Computed values

With GGA-PBEsol, we obtain for antifluorite magnesium stannide [Fm-3m] (at a pressure of 3 GPa) an a-axis length of 6.611 Å, a D_calc of 3.846 g/cm³, a mean nearest-neighbour distance of 2.863 Å, a minimum first-shell distance around Sn of 2.863 Å, a first-shell Sn bond distance (max.) of 2.863 Å and a ΔV/V of -5.882 %. In experiments on Mg2Sn (Fm-3m) at ambient pressure, a = 6.75 Å (300 K). In experiments on Mg2Sn (antifluorite, Fm-3m) at ambient pressure, the density is 3.53 g/cm³.
Calculations on molybdenum phosphide (MoP) [P-6m2] with GGA-PBEsol yield an a-axis length of 3.206 Å, a lattice constant c of 3.173 Å, a D_calc of 7.459 g/cm³, a mean nearest-neighbour distance of 2.438 Å, a minimum first-shell distance around Mo of 2.438 Å and a first-shell Mo bond distance (max.) of 2.438 Å. In experiments on MoP (P-6m2), a = 3.23 Å (hP2) and the density is 7.34 g/cm³ (hexagonal, 298 K).
Calculations on HfSiO4 [I41/amd] (at 3 GPa) with GGA-PBEsol yield an a-axis length of 6.549 Å, a lattice constant c of 5.948 Å, a D_calc of 7.045 g/cm³, a mean nearest-neighbour distance of 1.705 Å, a minimum first-shell distance around Si of 1.625 Å and a first-shell Si bond distance (max.) of 1.625 Å. As measured, HfSiO4 (hafnon (zircon type), I41/amd) at ambient pressure has a density of 6.97 g/cm³. As measured, HfSiO4 (zircon-type tetragonal, I41/amd) has a = 6.572, c = 5.963 Å (earlier structure determination).
Calculations on Ti [Fm-3m] with GGA-PBEsol yield an a-axis length of 4.056 Å, a D_calc of 4.765 g/cm³ and a mean nearest-neighbour distance of 2.868 Å. As measured, Ti (fcc, Fm-3m) has a = 4.02 Å (film, nanostructure, nanocrystalline, initial growth stage, ion-beam sputtered). As measured, Ti (α, hexagonal, P63/mmc) has a density of 4.5 g/cm³.